DFT results

At the LDA+U level, triclinic BaFe2P2O8 in P-1, #2 (uniaxial strain ε = +1.6% along [010]) shows a largest spin moment on one atom of 3.631 μB. When unstrained BaFe2P2O8 (R-3) is measured, the ordered moment is 5 μB (for Fe, powder neutron diffraction).

At the DFT (r2SCAN) level, Cu3Au-type NiPt3 shows a volume of 14.3 Å³/atom.

At the LAK level, a sheet of MoO3 shows a mean electron effective mass of 0.82 m_e.

At the DFT (PBEsol) level, orthorhombic InSc2Al3N6 in Amm2, #38 shows a volume of 10.1 Å³/atom.